## Ba2ScNbO6 (space group P4/mmm), P4/mmm order with 67% unlike pairs
CHGNet 0.3.0 (machine-learned potential) results
volume: 14.5 Å^3/atom

## cubic BaTiO3 (space group Pm-3m)
rigid-ion Morse (force field) results
volume: 12.8 Å^3/atom
experimental value: volume = 12.86 Å³/atom (diffraction)

## NiO2 (space group R-3m), started as C2/m
PBE+D3(BJ) results
volume: 10.2 Å^3/atom

## Cd$_5$ZnP$_2$BiAs (space group Amm2, #38)
MACE-MPA-0 (machine-learned potential) results
volume: 27.2 Å^3/atom